First-principles data

r2SCAN run on HfNb3 (space group Immm, no. 71) finished: volume per atom = 19.0 Å3/atom
r2SCAN run on Pd8AgAs2 (space group Cm, no. 8) finished: volume per atom = 15.7 Å3/atom
r2SCAN run on Hf5Ru4Ag (space group P4/mmm, no. 123) finished: volume per atom = 17.4 Å3/atom
r2SCAN run on Mo2MnSnN (space group P4/mmm, no. 123) finished: volume per atom = 14.0 Å3/atom
r²SCAN+U run on HgMn4Cl8 (space group C2/m, no. 12) finished: volume per atom = 24.4 Å3/atom
r²SCAN+rVV10 run on C7H5NO5 (space group P-1, no. 2) finished: volume per atom = 9.4 Å3/atom; vs experiment: volume 9.91 Å³/atom (120 K, diffraction)
r²SCAN+rVV10 run on Y8Si3Te3Se (space group R-3m, no. 166) finished: volume per atom = 27.9 Å3/atom
r2SCAN run on Sc6MgPd5 (space group Immm, no. 71) finished: volume per atom = 18.5 Å3/atom